Crystal	Space group	System	Theory	Result	measured
trigonal ordered GaSe₀.₆₂₅S₀.₃₇₅	P3m1, No. 156	+2% (0001) biaxial strain, out-of-plane dimension fixed	HSE06@PBE	calculated lowest direct bandgap 1.562 eV	-
orthorhombic ZnP₂	Pna2₁, No. 33	at p = 5 GPa	HLE17	calculated lowest direct bandgap 2.522 eV	ZnP2 (P41212) at ambient pressure: smallest direct gap 2.46 eV (optical spectra)
antiperovskite SnCa₃O	Pm-3m, No. 221	-	QSGW	calculated lowest direct bandgap 0.792 eV	-
K3NaAu2As2	Pm	-	PBEsol	calculated lowest direct bandgap 0.894 eV	-
Ca4ZnTe5	R-3m	-	HSE06	calculated lowest direct bandgap 2.170 eV	-
orthorhombic BiAu₂Ba₄P	Pmmm, No. 47	-	HSE06	calculated lowest direct bandgap 0.926 eV	-
Pb5Zn2Se2Te5	R3m	on the lattice of Pb5Cd2Se2Te5	HSE06	calculated lowest direct bandgap 1.034 eV	-
monoclinic In₂Se₅	Cc, No. 9	-3% strain along the [100] axis, no transverse cell relaxation	r²SCAN	calculated lowest direct bandgap 1.631 eV	-
monoclinic RuO₄	C2/c, No. 15	+2% (001) biaxial strain, out-of-plane dimension fixed	HSE06+D3	calculated lowest direct bandgap 3.965 eV; total energy per atom referenced to zero strain 0.101 meV atom⁻¹; mean in-plane stress (negative in compression) 0.408 GPa	-
triclinic In₂AlSe₃	P1, No. 1	-	evGW0@r2SCAN	calculated lowest direct bandgap 2.196 eV	-
rhombohedral Cd₂Pb₃S₃Te₂	R3m, No. 160	uniaxial [1-100] strain of +3%	WC	calculated lowest direct bandgap 0.907 eV	-
orthorhombic Zn₂CdMgO₄	Pmm2, No. 25	-	TASK	calculated lowest direct bandgap 2.094 eV	-
BClBrI	P21/m	-0.5% biaxial strain in the (010) plane	GW (G0W0@HSE06)	calculated lowest direct bandgap 6.745 eV	-
rhombohedral ScSbGa₂O₆	R3, No. 146	at the lattice parameters of ScSbIn₂O₆	HSE06	calculated lowest direct bandgap 3.426 eV	-
rhombohedral MgHg₃CdTe₅	R3m, No. 160	at p = 1.5 GPa	PBE0-1/3	calculated lowest direct bandgap 1.696 eV	-
C8H21NO4Te	P-1	-	HSE06+D3(BJ)	calculated lowest direct bandgap 4.806 eV	-